Calculated properties

## orthorhombic La2TiO5(110) surface in Pnma, no. 62
r²SCAN results
γ_surf: 0.79 J/m^2

## orthorhombic Tm3Fe2Ge3 in Cmcm, no. 63, gap: HSE06, wavelength: 365, period: 100, width: 30, height: 150
Meep, on PBEsol results
ER of the wire-grid polarizer (WGP) at 365 nm: 25.7 dB
pass-axis transmittance of the wire grid at 365 nm: 65 %

## rhombohedral V2Ru2Ge in R-3m, no. 166
a learned potential, quasi-harmonic to first order, on a structure that the potential relaxed and DFT didn't results
thermal expansion coefficient along the c axis at 300 K from a machine-learned potential: 7.6 ppm/K

## tetragonal NiRhTeO6 in P4_2nm, no. 102
PBEsol+U results
hydrostatic charge constant (d_h): 0.1 pC/N
algebraically smallest principal piezoelectric strain constant under a polar-axis field: -0.4 pC/N
max. piezoelectric shear coefficient d_shear: 5.3 pC/N
maximum thickness-shear electromechanical coupling coefficient k²: 1.4 %

## cubic RbCaF3
r2SCAN, averaged at 300 K, over all directions results
⟨m_h*⟩: 5.24 mₑ

## orthorhombic Nb2Pd3Se8 in Pbam, no. 55
r²SCAN results
crystal density: 6.19 g cm⁻³
formation energy ΔE_cp relative to the most competing phases: -44 meV/atom
cohesive energy: 4.22 eV/atom

## Mg2HgS3 in Cmc21
r2SCAN+rVV10 results
mean atomic volume: 23.5 Å3/atom

## rhombohedral Sc2BiTe in R-3m, no. 166
r²SCAN results
ratio of the two largest principal plasma energies (smaller/larger): 0.98
solar absorptance of a flat surface: 59 %
T_vis (daylight, 10 nm thick film): 39 %
localized surface plasmon resonance quality factor −ε_1/ε_2 at 800 nm: 0.00
reflectance R at λ = 800 nm: 34 %
reflectivity difference ΔR between polarisations at λ = 800 nm: 0 points

## cubic ordered Mg0.75Zn0.25Te(221) surface in P-43m, no. 215
r²SCAN results
γ_surf: 0.51 J/m^2

## tetragonal Nb3As in P4_2/n, no. 86
r²SCAN results
mean atomic volume: 17.4 Å3/atom
experiment: volume 17.22 Å³/atom (diffraction)

## rhombohedral Dy4P3 in R-3m, no. 166
phonons alone in r2SCAN, at 300 K results
r2SCAN electron mean free path at 300 K, including any spin-orbit correction: 14.6 nm
phonon-limited electrical resistivity at 300 K: 28.47 μΩ-cm

## monoclinic K2Sb4O11 in C2/m, no. 12, gap: own, wavelength: 589, thickness: 500
r2SCAN with independent particles and r2SCANh's gap, at 589 nm results
refractive index at 589 nm (for photon energies below the direct gap): 1.77
birefringence Δn at 589 nm for a photon energy below the direct gap: 0.036

## cubic Ti3Ga2N in P4_132, no. 213
anisotropic Eliashberg theory in r2SCAN results
anisotropic Migdal–Eliashberg critical temperature T_c calculated with r²SCAN: 0.5 K

## orthorhombic LaGaO3
HSE results
mean atomic volume: 11.8 Å3/atom
experiment: volume 11.78 Å³/atom (diffraction)

## orthorhombic Y3Sb2Te in Immm, no. 71
r2SCAN+rVV10 results
formation enthalpy: -1.51 eV/atom

## CaO
PBEsol, with the gap widened to HSE06's results
electronic part of the relative permittivity after widening the bandgap to that of HSE06: 3.4
static dielectric constant ε_0 with a scissor correction to the HSE06 gap: 15.9

## hexagonal SrZn5 in P6/mmm, no. 191
r²SCAN results
room-temperature resistivity: 15.2 μΩ-cm

## CaBr4 in P-1
Boltzmann equation in r2SCAN results
off-diagonal share of the lattice thermal conductivity at 300 K from r2SCAN Boltzmann transport: 19.74 %
κ_ph anisotropy ratio (max/min, 300 K, r2SCAN-BTE): 1.97
lowest principal lattice thermal conductivity at 300 K from the phonon Boltzmann equation with r2SCAN force constants: 0.51 W m⁻¹ K⁻¹
average phonon linewidth-to-frequency ratio at 300 K from the Boltzmann transport equation with r2SCAN: 5.05 %
r²SCAN-calculated mean κ_ph at 300 K: 0.70 W m⁻¹ K⁻¹

## tetragonal ordered InSb0.5As0.5 in P-4m2, no. 115
r2SCAN+rVV10 results
formation enthalpy: -0.26 eV/atom

## monoclinic Cr2P4O13 in P2_1/c, no. 14
r2SCAN+U results
mean atomic volume: 11.9 Å3/atom
experiment: volume 11.81 Å³/atom (diffraction)

## SrHfSb2 in R-3m
r2SCAN+rVV10, from the optical spectrum results
Drude plasma energy ħω_p: 2.34 eV

## orthorhombic ordered ScSe0.75S0.25 in Cmmm, no. 65
r2SCAN, from the optical spectrum results
Drude plasma energy ħω_p: 3.63 eV

## Be2TeSe in I-42d, (103) surface
r2SCAN+rVV10 results
γ_surf: 0.80 J/m^2

## SnSb2Te3 in P3m1
r2SCAN+rVV10 results
crystal density: 6.42 g cm⁻³
formation energy ΔE_cp relative to the most competing phases: 5 meV/atom
cohesive energy: 2.92 eV/atom
N(E_F): 0.02 per eV per atom